DFT results

When RbTl3Te4 [C2/m] is calculated with GGA-PBEsol, the cell volume per atom is 33.0 Å³/atom.

We ran r2SCAN+U on Cu3UO6 [R-3] and found that its calculated direct gap Eg^dir is 0.98 eV.

When triclinic Na4Hg3F13 [P-1] is calculated with r²SCAN, the calculated direct gap Eg^dir is 0.55 eV.

When LaVF6 [R-3] is calculated with r2SCAN+rVV10, the calculated direct gap Eg^dir is 1.09 eV.

We ran r2SCAN+U on trirutile Ta2VO6 and found that its crystal density is 8.09 g cm⁻³ and its ΔE vs. competing phases is -60 meV atom⁻¹.

When cubic YNi3B [Pm-3m] is calculated with r²SCAN, the total magnetic moment per atom is 0.00 μ_B/atom.

When monoclinic Fr2MgSnTe4 [C2/c] is calculated with HSE, the calculated direct gap Eg^dir is 1.35 eV.

When rhombohedral GdZrN2 [R-3m] is calculated with GGA-PBE, the crystal density is 8.49 g cm⁻³, the ΔE vs. competing phases is -42 meV atom⁻¹, the cohesion energy is 6.80 eV atom⁻¹ and the total DOS at the Fermi energy is 0.30 per eV per atom.

We ran r2SCAN+U on NaNiO2 [Pmmn] and found that its cell volume per atom is 9.9 Å³/atom. As measured, NaNiO2 (C2/m) has a volume of 9.98 Å³/atom (diffraction).

When tetragonal FeNiPt2 [P4/mmm] is calculated with r2SCAN+rVV10, the cell volume per atom is 13.4 Å³/atom.

We ran r²SCAN on ε-NbN [P63/mmc] and found that its formation energy is -1.09 eV atom⁻¹. Experimentally, NbN (phase not stated) has a formation enthalpy of -59 kcal/mol (298 K).

When orthorhombic lithium metaperiodate [P2_12_12] is calculated with r²SCAN, the formation energy is -0.65 eV atom⁻¹.